DFT results

Compound; Space group; Case; Theory; Remark; Ionization potential [eV]; observed
Ga4AlAs4Sb(010); Cm; film thickness 8.2 Å; DFT-PBEsol; -; 4.94; -
InGaS3(100); C2/m; film thickness 8.0 Å; r2SCAN+rVV10; -; 7.08; -
W2S3Se; Pm; 2D sheet, layer count 2; vdW-DF-C09; doubtful; 5.05; -
beta-GaSe; P63/mmc; sheet, 3 layers; PBE+D3(BJ)+SOC; -; 5.29; GaSe (P-6m2): ionisation energy = 5.4 eV (ultraviolet photoemission in ultrahigh vacuum)
GaNbO4(110); C2/m; film thickness 7.2 Å; DFT-PBEsol; -; 7.36; -
InScAl2O6(001); P21/c; film thickness 7.7 Å; vdW-DF-cx; -; 6.01; -
AlBN2; -; 2D sheet; DFT-r2SCAN; -; 5.53; -
monoclinic NaOH(010); P21/m; film thickness 10.1 Å; PBE+D3(BJ); -; 4.17; -
RbGeCl3(100); P21/m; film thickness 16.4 Å; DFT-PBEsol; -; 5.82; -
In3Al2GaS3Se3; -; 2D sheet; DFT-PBEsol; doubtful; 5.76; -
hexagonal diamond Si; P63/mmc; (10-10) surface, 6.6 Å film, hydrogen-capped; DFT-PBEsol; -; 4.65; -
Ga6P3Sb2As; C2; (100) surface, 18.4 Å film; DFT-PBEsol; -; 4.87; -
SnSiO4(010); Cmmm; film thickness 12.9 Å; DFT-PBE; -; 7.22; -
BiSbTe3; R-3m; 2D sheet, number of layers: 1; optB88-vdW; -; 5.34; -
GeSnO4(010); Cmmm; film thickness 10.0 Å; HSE06@PBE; -; 8.55; -
SrZrO3; Pnma; (001) surface, 8.6 Å film; TPSS; -; 5.73; -